First-principles data

tetragonal Ge3Si5 (space group P-4m2, No. 115), ε_biax = +1.2% in the (110) plane by DFT-PBEsol => strain normal to the (110) plane -0.926 %
orthorhombic TiHfCN (space group Pmm2, No. 25), lattice parameters set to TiNbCN values by DFT (r2SCAN) => mean distance to the nearest neighbour 2.202 Å, mean distance from the Hf site to its 6 nearest neighbours 2.241 Å
tetragonal ZnHfBi (space group P4/nmm, No. 129) by PET-OMat-S (machine-learned potential) => energy of formation -0.14 eV/atom
orthorhombic PtB (space group Pnma, No. 62) by TM => density of states within about 0.2 eV of the Fermi level 0.189 states/eV per atom
Sc2InYN4 (space group C2/m) by PET-OMAD-S+D3(BJ) (machine-learned potential) => volume 12.0 Å³/atom
GaAlSeS (space group P3m1), -1% biaxial strain in the (0001) plane by MS0 => computed smallest direct gap 2.846 eV
tetragonal MgHfZn6 (space group P4/mmm, No. 123) by DFT-PBEsol => lowest optical phonon at the zone centre (negative if imaginary) 77.75 cm⁻¹
rock-salt ZnO (space group Fm-3m, No. 225), uniaxially strained by +1% along [001] by HSE06+BSE => refractive index at 589 nm with excitons 2.243; vs experimental value: unstrained ZnO (P63mc): refractive index = 2 (visible)
tetragonal Zn3S2Se (space group I-4m2, No. 119), ε_biax = -0.5% in the (100) plane by DFT-PBEsol => volume 20.0 Å³/atom
cubic MgHf3C4 (space group Pm-3m, No. 221) by SCAN => energy of formation -0.49 eV/atom
NiAs-type SnCu (space group P63/mmc, No. 194), ε_biax = +2.4% in the (10-10) plane by TM => density of states within about 0.2 eV of the Fermi level 0.331 states/eV per atom, mean Fermi velocity 11.30 10⁵ m/s, energy relative to the unstrained cell 5.323 meV/atom, mean in-plane stress, positive in tension 3.044 GPa
hcp Fe (space group P63/mmc, No. 194) by r²SCAN-L => volume 10.0 Å³/atom; vs experimental value: Fe (Im-3m): volume = 11.84 Å³/atom (diffraction)
tetragonal Y2O2BrI (space group P4mm, No. 99), sheared by +4.5% between the [110] and [001] axes by HSE06+D3 => computed smallest direct gap 4.839 eV, energy relative to the unstrained cell 1.129 meV/atom, shear stress 0.387 GPa
rhombohedral KNbO3 (space group R3m), +1.5% uniaxial strain along [1-100] by DFT (r2SCAN) => static permittivity 45.6; vs experimental value: unstrained KNbO3 (Amm2): static permittivity = 700 (293 K, approximate value)
trigonal MgLaAg2Cu2 (space group P-3m1, No. 164), lattice parameters set to MgLaAg2Zn2 values by hybrid DFT (HSE06) (remark: without LO-TO splitting) => top optical phonon 200 cm-1
CaRhGeSi2 (space group I4mm), on the lattice of SrRhGeSi2 by DFT-PBEsol => density of states within about 0.2 eV of the Fermi level 0.376 states/eV per atom, Drude plasma energy (mean over directions) 4.195 eV, Drude plasma energy (in the basal plane) 4.052 eV, Drude plasma energy (along c) 4.468 eV, resistivity times mean free path, ρλ (mean over directions) 16.83 10⁻¹⁶ Ω m², resistivity times mean free path, ρλ (in the basal plane) 17.90 10⁻¹⁶ Ω m²
monoclinic InGa2BAs3P (space group Cm, No. 8) by MS1 => energy of mixing from InGa2BAs4 and InGa2BP4 in the Cm structure 8.722 meV/atom
Zr2S2SeTe (space group P3m1), +1.5% biaxial strain in the (0001) plane by DFT (LDA) => density of states within about 0.2 eV of the Fermi level 0.260 states/eV per atom, energy relative to the unstrained cell 4.594 meV/atom, mean in-plane stress, positive in tension 2.025 GPa
LiPdAl2 (space group Fm-3m) by DFT-PBEsol => electron-phonon coupling constant λ 0.271, electrons' mean free path at 300 K 19.56 nm
monoclinic PbCd2ZnSe4 (space group Pm, No. 6) by DFT (r2SCAN) => lowest optical phonon at the zone centre (negative if imaginary) 21.79 cm⁻¹
LaPtBN (space group P4/nmm) by MACE-MPA-0 (machine-learned potential) (remark: without LO-TO splitting) => top optical phonon 986 cm-1
orthorhombic Sc3GaN4 (space group Cmmm, No. 65) by DFT-PBEsol => bulk modulus 211 GPa
B2 CoFe (space group Pm-3m, No. 221) by DFT-PBEsol => volume 11.0 Å³/atom; vs experimental value: volume = 11.66 Å³/atom (diffraction)
cubic W2CrFe (space group Fm-3m, No. 225) by MACE-MPA-0 (machine-learned potential) => volume 13.5 Å³/atom
trigonal Cu2Al3 (space group P-3m1, No. 164) by DFT-PBEsol => resistivity times mean free path, ρλ (along c) 14.41 10⁻¹⁶ Ω m²
cubic ScIrRhGa (space group F-43m, No. 216), lattice parameters set to ScIrCoGa values by DFT (r2SCAN) => density of states within about 0.2 eV of the Fermi level 0.116 states/eV per atom
hexagonal Zr3CuPd2Al3 (space group P-62m, No. 189) by r²SCAN-L (remark: doubtful: it includes the strain energy of another functional's geometry) => energy of formation -0.61 eV/atom
Ti2Ta2Ru (space group I4/mmm) by DFT (r2SCAN) => density 11.34 g/cm³, mean distance to the nearest neighbour 2.739 Å, lattice constant a 3.115 Å, lattice constant c 16.86 Å, mean distance from the Ta site to its 14 nearest neighbours 3.013 Å
Ga4Te3Se (space group Pm), +1.5% shear strain between [100] and [010] by HSE06+D3(BJ) => computed band gap 0.72 eV
spinel Ge2SiN4, ε_biax = +2% in the (111) plane by DFT (r2SCAN) (remark: without LO-TO splitting) => top optical phonon 840 cm-1
rock-salt YN (space group Fm-3m, No. 225), sheared by +1.2% between the [001] and [110] axes by rVV10 => energy relative to the unstrained cell 0.822 meV/atom, shear stress 1.471 GPa
InVO4 (space group Cmcm), -0.75% biaxial strain in the (100) plane by DFT (r2SCAN) => lowest optical phonon at the zone centre (negative if imaginary) 106.9 cm⁻¹, mean electronic relative permittivity 3.881, long-wavelength refractive index (mean over directions) 1.970